Computed values

Formula	Space group	Functional	Enthalpy of formation [eV per atom]	experiment
Sc-Ni-Zn compound ScNiZn	No. 62	DFT (r2SCAN)	-0.46	-
AgTa3O8	P21/c	DFT (r2SCAN)	-2.73	-
Na4TeO5	P-1	r2SCANh	-1.69	-
Cs2PbNb6Cl18 (cesium lead niobium chloride)	No. 148	r2SCAN+rVV10	-1.75	-
Th2HgC	R3m	DFT (r2SCAN)	-0.41	-
ZrNbN2 (zirconium niobium nitride)	No. 166	DFT (r2SCAN)	-1.54	-
Ca3Ir4Ge4	I-43m	DFT-PBEsol	-0.67	-
La-Cu-Zn compound La2Cu5Zn12	No. 166	r2SCAN+rVV10	-0.26	-
La2NiSb2 (lanthanum nickel antimonide)	No. 194	DFT (r2SCAN)	-1.17	-
La-Ag-Cd compound LaAg4Cd8	No. 139	r2SCAN+rVV10	-0.18	-
Ni(VO)2(PO4)2·4H2O	No. 87	r2SCAN+U	-1.81	-
Ca-Cu-Sn compound CaCu4Sn2	No. 140	DFT (r2SCAN)	-0.22	-
AgHf14ZrO32 (silver hafnium zirconium oxide)	No. 1	DFT (r2SCAN)	-3.52	-
ZnMoTeO6	No. 18	r2SCAN+D4	-1.71	-
LaNiSb2 (lanthanum nickel antimonide)	No. 129	DFT (r2SCAN)	-0.85	-
Sc4TaN5 (scandium tantalum nitride)	No. 71	r2SCAN+rVV10	-2.11	-
Ca2Fe2O5 (calcium iron oxide)	No. 46	hybrid DFT (HSE06)	-2.37	Ca2Fe2O5 (Pnma): formation enthalpy = -2140 kJ/mol (298 K, thermochemical tables)
palmierite-type Sr3(PO4)2	-	r2SCAN+rVV10	-3.23	formation enthalpy = -985.4 kcal/mol (298 K)
LuTa3O9	Pnma	DFT (r2SCAN)	-3.27	-
Ti3SnO	Cmcm	DFT (r2SCAN)	-1.31	-
PdAu2Se (palladium gold selenide)	No. 63	DFT (r2SCAN)	0.00	-
Ca3Al2As4 (calcium aluminum arsenide)	No. 15	r2SCAN+rVV10	-1.15	-
SmNi2P2 (samarium nickel phosphide)	No. 139	DFT (r2SCAN)	-1.09	-
Ba15PbZr4Ti12O48	R3m	hybrid DFT (HSE06)	-3.22	-